With LDA, we obtain for a neutral Mg-on-Zn antisite in a sheet of MgZnBi (24-atom cell, from the pure elements) (remark: doubtful: it includes the strain energy of another functional's geometry) an energy of formation of -0.19 eV.

Calculations on the (10-10) surface of ZrTa2 (space group P63/mmc) (14.4 Å film) with HSE06 yield a D(E) averaged from about 0.2 eV below to about 0.2 eV above E_F of 1.133 states/eV per atom.

Calculations on a (1 0 0)-oriented surface of Zn₆S₅Te (space group C2) (5.8 Å film) with r2SCAN yield an E_surf of 0.56 J m⁻².

Calculations on a neutral Zr-on-Te antisite (Zr_Te) in a sheet of ZrTe (zirconium monotelluride) (36-atom cell) with HSE06 (remark: doubtful) yield an ionisation energy of 3.82 eV.

Calculations on a 2D form of CuFeO (space group P4/nmm) (1 layer) with HSE06 (remark: not the ground state) yield a net magnetization of 1.39 μB/atom.

Calculations on a neutral La vacancy in LaPd6Bi (space group P4/mmm) (32-atom cell) with HSE03 yield a D(E) averaged from about 0.4 eV below to about 0.4 eV above E_F of 0.311 states/eV per atom.

Calculations on Bi substituting for Se (Bi_Se) in stannite CZTSe (1 in 16) with PBEsol yield a calculated HOMO-LUMO energy gap ΔE_HL of 0.000 eV.

With MS2, we obtain for Se substituting for Te (Se_Te) (next to 4 Cd) in Cd₄BeTe₅ (space group I-4) (1 in 20) (remark: doubtful: it includes the strain energy of another functional's geometry) a substitutional energy of -0.36 eV.

Calculations on a 2D form of ordered In₀.₈₇₅Ga₀.₁₂₅Se (space group R3m) (2 layers) with rVV10 yield a cleaving energy of 0.35 J m⁻².

With r2SCAN, we obtain for ordered CuInSe₁.₅S₀.₅ (space group C2) a K_0 of 64 GPa.

With r2SCAN+SOC, we obtain for a (0001)-oriented surface of Ru₃Ta (space group R-3m) (21.9 Å film) a D(E) averaged from about 0.2 eV below to about 0.2 eV above E_F of 1.014 states/eV per atom.

With PBEsol, we obtain for As substituting for Si (As_Si) in Au₃BaSi (space group P2₁/m) (1 in 6) a substitutional energy of 0.30 eV.

Calculations on Co₂La₂O₅ (space group C2/c) with HISS yield a maximum atom-resolved spin moment of 2.637 μB.

Calculations on Cu₂GeSeS₂ (space group Cc) with HSE06 yield a calculated band-gap energy of 0.99 eV.

Calculations on a neutral vacancy on the As sublattice (V_As) (site 4 of 4) in ordered In₀.₈Al₀.₂P₀.₂As₀.₈ (space group Cm) (30-atom cell, from the pure elements) with MACE-MPA-0 (machine-learned potential) yield an energy of formation of 2.17 eV.

Calculations on Zr substituting for Np (Zr_Np) in Al₂Np (space group Fd-3m) (1 in 8) with SOGGA (remark: doubtful: it includes the strain energy of another functional's geometry) yield a substitutional energy of -1.34 eV.

Calculations on a (11-20)-oriented surface of AuBa₃ (space group R-3m) (11.5 Å film) with HSE06 yield a calculated band-gap energy of 0.00 eV.

With PBEsol+DMFT, we obtain for Mn4OsGe (space group Cmmm) a largest persistent d-electron local moment in the paramagnet of 3.197 μB and a highest instantaneous on-site magnetic moment of the d electrons of 3.449 μB.

Calculations on Cu substituting for Cd (Cu_Cd) (site 1 of 6) in ordered CdS₀.₆₂₅Se₀.₁₂₅Te₀.₂₅ (space group Pmm2) (1 in 16) with vdW-DF2 (remark: doubtful: it includes the strain energy of another functional's geometry) yield a substitutional energy of 1.02 eV.

Calculations on a (0001)-oriented surface of Au₂Co₃Ta₂ (space group R-3m) (19.9 Å film) with PBEsol (remark: doubtful: the cells may be in different spin or electronic states, so their differences needn't come from the stated change) yield a work function Φ of 5.12 eV.

Calculations on In₅BN₃P₃ (space group P3m1) with HSE06 yield a C33 of 233.9 GPa, a C44 of 34.49 GPa and a Poisson's ratio from the Hill-averaged bulk and shear moduli of 0.320.

Calculations on Al₉CoRuMo (space group R3) with r2SCAN (remark: doubtful: the run may have ended in a false, metastable or unconverged electronic or spin state) yield a D(E) averaged from about 0.4 eV below to about 0.4 eV above E_F of 0.314 states/eV per atom and a near-E_F spin polarization of -39.89 %.

With r2SCAN, we obtain for Cd substituting for Lu (Cd_Lu) in LuLiC₂O₆ (space group R-3) (1 in 4) a cell length a of 4.795 Å, a lattice parameter c of 15.65 Å, a ⟨d_NN⟩ (dopant site, 6-fold coordination) of 2.287 Å and a volume change per atom of 0.095 %.

Calculations on the (100) surface of Ag3Zn4Al4 (space group P-1) (9.4 Å film) with vdW-DF-cx (remark: doubtful: it includes the strain energy of another functional's geometry) yield an E_surf of 1.41 J m⁻².

With HSE06, we obtain for YScN2 (space group C2/m) a calculated widest DOS gap near the Fermi level E_F of 1.035 eV and a calculated HOMO-LUMO energy gap ΔE_HL of 1.035 eV.

With PBEsol, we obtain for NiAs-type magnesium telluride (space group P6₃/mmc) a mean atomic volume of 25.8 Å3/atom. Measurements on MgTe (P63mc) find a volume of 32.42 Å³/atom (diffraction).

Calculations on Pb substituting for Na in Na2Ti6O13 (space group C2/m) (1 in 4) with r2SCAN yield a calculated widest DOS gap near the Fermi level E_F of 3.092 eV and a calculated HOMO-LUMO energy gap ΔE_HL of 0.000 eV. In the lab, undoped Na2Ti6O13 (C2/m) shows a band gap of 3.5 eV (powder).

Calculations on B substituting for C (B_C) in CaC₆ (space group P6₃/mmc) (2.08% B) with HSEsol yield a D(E) averaged from about 0.4 eV below to about 0.4 eV above E_F of 0.163 states/eV per atom.

Calculations on ZnAg₆Ca₂ (space group P-3m1) with PET-MAD-S 1.6 (machine-learned potential) yield a K_0 of 63 GPa.

With r2SCAN, we obtain for PtIr₄V₅ (space group P4/mmm) a mean atomic volume of 13.7 Å3/atom.

Calculations on the (100) surface of FeRhCu2 (space group I-4m2) (7.3 Å film) with HSE06 yield a net magnetization of 1.03 μB/atom.

Calculations on LaAg3Al (space group I4mm) with r2SCAN yield a cell length a of 4.401 Å and a lattice parameter c of 11.35 Å.